First-principles data

With LDA, we obtain for HfTa2C (Cmcm, No. 63) a calculated VBM–CBM gap of 0.00 eV.

Calculations on Ga4Al3N4As3 (Imm2, No. 44) with TASK (remark: doubtful: so small a gap may close between the k-points) yield a calculated VBM–CBM gap of 0.07 eV.

In experiments on unstrained MgCu2SiS4 (Pmn21), the band gap is 3.2 eV (powder, UV/Vis/NIR diffuse reflectance). Calculations on wurtzite-stannite MgCu2SiS4 ((001) biaxial strain, ε = +0.5%) with PBEsol yield a calculated VBM–CBM gap of 1.73 eV.

With HSE06, we obtain for Ba3Ti2O7 (Imm2) (-3% biaxial strain in the (010) plane) a calculated VBM–CBM gap of 3.47 eV.

Calculations on Cd8Ge (I4/mmm, No. 139) with r²SCAN+rVV10+SOC yield a calculated VBM–CBM gap of 0.00 eV.

With LDA, we obtain for C2H6Br5SeTa (Cmc2_1, No. 36) (under an applied pressure of 2 GPa) a calculated VBM–CBM gap of 1.71 eV.

With PBEsol, we obtain for Fe5Pt4Pd (Pmmm) (at 8 GPa) a calculated VBM–CBM gap of 0.00 eV.

With HSE06, we obtain for Ba3Sr3Ir3Al2Ga (Cm, No. 8) (uniaxial [010] strain of +0.8%) a calculated VBM–CBM gap of 0.00 eV.

Calculations on Ga5AlAs4Sb2 (P3m1, No. 156) ((0001) biaxial strain, ε = +1.2%) with PBEsol yield a calculated VBM–CBM gap of 0.00 eV.

With MN12-SX, we obtain for ScPtAu2 (P4/mmm, No. 123) a calculated VBM–CBM gap of 0.00 eV.

With BEEF-vdW, we obtain for MoCo3SiGe3 (P1, No. 1) a calculated VBM–CBM gap of 0.00 eV.

Calculations on monoclinic double perovskite Sr2CrSbO6 (C2/m, No. 12) (moments aligned ↑↑↓) with PBEsol+U yield a calculated VBM–CBM gap of 1.86 eV.